First-principles data

Al3AsIn2Sb4 in R3m by r2SCAN -> heat of formation -0.29 eV/atom
NbS2, sheet, +1% uniaxial strain in its plane, at right angles to a shortest lattice vector by PET-OMat-S (machine-learned potential) -> strain energy 0.854 meV atom⁻¹, 2D uniaxial stress σ (positive in tension) 0.768 N/m
VAg3 in Pm-3m by WC -> calculated band gap E_g 0.00 eV
antiferrodistortive STO, +1.5% biaxial strain parallel to (110) by r2SCAN -> average volume per atom 12.2 A^3/atom [experiment: unstrained SrTiO3 (I4/mcm): volume 11.84 Å³/atom (diffraction)]
CoRu2Sn in F-43m by MS1 -> density of electronic states g(E) within roughly 0.2 eV on either side of the Fermi level 0.751 states/eV per atom, mean carrier speed at the Fermi energy 3.174 10⁵ m/s, spin polarization near the Fermi level 12.18 %, largest local spin magnetic moment μ_spin 1.725 Bohr magnetons
KLiO2Zn in C2/m, ε_[001] = +2.4%, uniaxial by r2SCAN -> strain energy 2.304 meV atom⁻¹, uniaxial stress (+ tensile, − compressive) 2.636 GPa
Al8Fe4La in I4/mmm, spin-paired calculation by PBEsol -> density of electronic states g(E) within roughly 0.4 eV on either side of the Fermi level 0.993 states/eV per atom, E − E_FM (reference started ferromagnetic) 180.4 meV per Fe atom
CrRu3 in Pm-3m, fixed CrCo3 cell by PBEsol -> elastic modulus C44 514.3 GPa, largest local spin magnetic moment μ_spin 0.000 Bohr magnetons, Hill-averaged Poisson ratio 0.323, longitudinal wave velocity of the polycrystalline aggregate 9.654 km s⁻¹, S-wave velocity of the polycrystalline material 4.934 km s⁻¹, θ_D^el 761.6 K
HfZrInAl in P4mm by r2SCAN+SOC -> density of electronic states g(E) within roughly 0.2 eV on either side of the Fermi level 0.670 states/eV per atom, mean carrier speed at the Fermi energy 4.154 10⁵ m/s
HfZr3O8 in C222 by r2SCAN -> heat of formation -3.79 eV/atom
CdGaSSb in R3m, -1.5% biaxial strain parallel to (11-20) by r2SCAN -> average volume per atom 26.7 A^3/atom
Ge2Ta2W in P4/mbm by r2SCAN+SOC -> average volume per atom 16.0 A^3/atom